Compound & Symmetry & System & expt. & Functional & Energy of formation [eV per atom] \\
\hline
rock-salt RbF & Fm$\bar{3}$m & - & formation enthalpy = -558 kJ/mol (298 K, thermochemical tables) & r2SCAN meta-GGA & -2.87 \\
Pb9Ti5O28 & P-1 & - & - & r²SCAN+U+rVV10 & -1.84 \\
niobium iron iridium antimonide (Nb$_{8}$Fe$_{7}$IrSb$_{8}$) & Imm2 & - & - & r2SCAN meta-GGA & -0.07 \\
copper zinc oxide (Cu$_{4}$ZnO$_{3}$) & Pmmm & - & - & r2SCAN meta-GGA & -0.73 \\
Lu-Sc-Ni compound Lu$_{3}$Sc$_{5}$Ni$_{8}$ & Pm$\bar{3}$m & - & - & r2SCAN meta-GGA & -0.44 \\
niobium silicide (Nb$_{4}$Si$_{3}$) & I$\bar{4}$3d & - & - & r2SCAN meta-GGA & -0.52 \\
bismuth copper tin sulfide (BiCu$_{3}$SnS$_{4}$) & P1 & - & - & r²SCAN+rVV10 & -0.35 \\
Y4InN5 & P2/m & - & - & r2SCAN meta-GGA & -1.53 \\
AuCAs & P$\bar{1}$ & - & - & r²SCAN+rVV10 & 0.06 \\
magnesium zirconium telluride (MgZrTe$_{3}$) & P6$_{3}$/mmc & - & - & r²SCAN+rVV10 & -0.79 \\
hexagonal GaTe & - & no spin & GaTe (C2/m): formation enthalpy = -78.8 kJ/mol, or -0.40835 eV/atom (298 K, calorimetry) & r²SCAN+rVV10 & -0.41 \\
ZnSbP & Pna2$_{1}$ & no spin & - & r²SCAN+rVV10 & -0.13 \\
GeSbAsSe5 & P21 & - & - & r²SCAN+rVV10 & -0.23 \\
magnesium tungsten nitride (Mg$_{3}$W$_{7}$N$_{12}$) & P$\bar{3}$1m & - & - & DFT (PBEsol) & -0.85 \\
potassium sodium molybdenum oxide (KNaMoO$_{4}$) & P3m1 & - & - & HSE06 hybrid DFT & -2.06 \\
sodium silver aluminum sulfide (NaAgAl$_{2}$S$_{4}$) & Pc & - & - & r²SCANh & -1.19 \\
copper silicide (Cu$_{5}$Si$_{3}$) & P$\bar{3}$ & - & - & r2SCAN meta-GGA & -0.03 \\
zinc aluminum antimonide (Zn$_{3}$AlSb$_{3}$) & Pmn2$_{1}$ & - & - & r²SCAN+rVV10 & -0.04 \\
titanium molybdenum silicide (TiMoSi$_{2}$) & Pnma & no spin & - & r2SCAN meta-GGA & -0.46 \\
manganese ruthenium silicide (MnRu$_{3}$Si$_{4}$) & R3 & - & - & r2SCAN meta-GGA & -0.57 \\
Ba2PdMoTe4 & P1 & - & - & r2SCAN meta-GGA & -1.17 \\
titanium ruthenium oxide (TiRuO$_{4}$) & I4$_{1}$md & - & - & r²SCAN+U & -2.16 \\
francium manganese chloride (Fr$_{4}$MnCl$_{6}$) & R$\bar{3}$c & - & - & r²SCAN+U & -2.05 \\
CoRhZrTe6 & Pm & - & - & r²SCAN+rVV10 & -0.51 \\
GaSb$_{3}$O$_{6}$ & R3c & - & - & r²SCAN+rVV10 & -1.51 \\
AlSn$_{2}$Se$_{5}$F & Cm & - & - & r²SCAN+rVV10 & -1.00 \\
Sm-Au-Al compound Sm$_{2}$Au$_{9}$Al$_{14}$ & I4/mmm & - & - & r2SCAN meta-GGA & -0.61 \\
tantalum vanadium germanide (TaVGe$_{2}$) & Pnnm & - & - & r2SCAN meta-GGA & -0.25 \\
Tb-Mn-Fe compound TbMn$_{4}$Fe$_{8}$ & Fmm2 & - & - & r2SCAN meta-GGA & 0.02 \\
VAu2N & Pm & - & - & r2SCAN meta-GGA & -0.62 \\
Y$_{2}$ZrN$_{2}$S$_{2}$ & Pnma & - & - & r²SCAN+rVV10 & -2.18 \\
yttrium copper sulfide (YCu$_{5}$S$_{4}$) & Cc & - & - & r²SCAN+rVV10 & -0.77 \\